Zn3AgAl2 in Pm
functional: GGA-PBEsol
remark: doubtful: the cell and its end members may not have kept one structure
ΔH_mix relative to Ag2Al (Cmcm) and Zn2Al (Cmcm): 0.499 meV per atom

Cs2AlF5 in P4/mmm
functional: r²SCAN
electron effective mass: 0.66 m_e

L11 PtCu in R-3m
functional: GGA-PBEsol
room-temperature resistivity: 3.2 micro-ohm cm

TiCuAl in P63/mmc
functional: MACE-MPA-0 (machine-learned potential)
bulk modulus K: 115 GPa

Ti3Nb3Al2C4 in P3m1
functional: r²SCAN
ΔE_f: -0.83 eV/atom

ordered Mg0.25Zn0.75S in P-43m, (001) plane strained biaxially by -1.5%
functional: GGA-PBEsol
calculated band gap E_g: 2.31 eV
lab value: Mg0.25Zn0.75S (alloy, P63mc): band gap = 3.95 eV (film, 300 K, optical transmission)

MgZn7S4Se4 in P3m1
functional: GGA-PBEsol
orientationally averaged effective hole mass (harmonic average): 0.427 m_e
shear modulus (VRH average): 28.31 GPa
Hill Young's modulus E_H: 74.59 GPa
elastic constant C11: 108.8 GPa
elastic constant C12: 51.72 GPa

hcp Cd in P63/mmc, -2.25% uniaxial deformation along [11-20], cell otherwise fixed
functional: HSE
electronic density of states near the Fermi level (within about 0.2 eV): 0.246 states/eV per atom